First-principles data

## NbF4 (niobium tetrafluoride) (space group I4/mmm, #139)
HSE06 results
calculated bandgap: 0.00 eV

## Zr2AlO (space group P6_3/mmc, #194)
HSE06 results
calculated bandgap: 0.00 eV

## In4NPAs2 (space group R3m, #160), +2% uniaxial strain parallel to [1-100]
v2-sregTM results
calculated bandgap: 0.00 eV

## MoSi2-type Ti2Pd (space group I4/mmm, #139), ε = -2.25% along [100], all other strain components zero
r2SCAN+SOC results
calculated bandgap: 0.00 eV

## ordered CaS0.25Se0.75 (space group P4/mmm, #123)
HSEsol results
calculated bandgap: 2.98 eV

## Ta2WNi (space group P4/mmm, #123)
HSE06 results
calculated bandgap: 0.00 eV

## PdPtF6 (space group R-3, #148), +0.5% uniaxial strain parallel to [0001]
PBEsol results
calculated bandgap: 0.00 eV

## Sr3Ca3Ga4As8 (space group C2)
HSE06 results
calculated bandgap: 1.29 eV

## BAs (boron arsenide) (space group R-3m, #166), constrained to the BP lattice
PBEsol results
calculated bandgap: 0.21 eV
experimental value: unstrained BAs (zincblende, F-43m): band gap = 1.82 eV

## InSnSb (space group P3m1, #156), +0.75% uniaxial strain parallel to [0001]
HSE06 results
calculated bandgap: 0.00 eV

## GaAlB2N4 (space group Amm2), +1.6% biaxial strain in the (001) plane, other dimensions held
PBEsol results
calculated bandgap: 3.03 eV

## ordered Cd0.5Zn0.5Te (space group P3m1, #156)
HSE06 results
calculated bandgap: 1.64 eV

## InS (indium monosulfide) (space group R3m, #160), biaxial ε∥ = -2.4%, (0001) plane
LDA+SOC results
calculated bandgap: 1.02 eV
experimental value: unstrained InS (orthorhombic, Pnnm): band gap = 1.9 eV

## MgSnAsSb (space group R3m)
HSE06 results
calculated bandgap: 0.63 eV

## GaPO4 (space group I-4), +0.5% uniaxial strain along [110]
HSE06 results
calculated bandgap: 6.86 eV
experimental value: unstrained GaPO4 (P3121): band gap = 7.1 eV

## As3PSe6 (space group Pm, #6)
BEEF-vdW results
calculated bandgap: 0.43 eV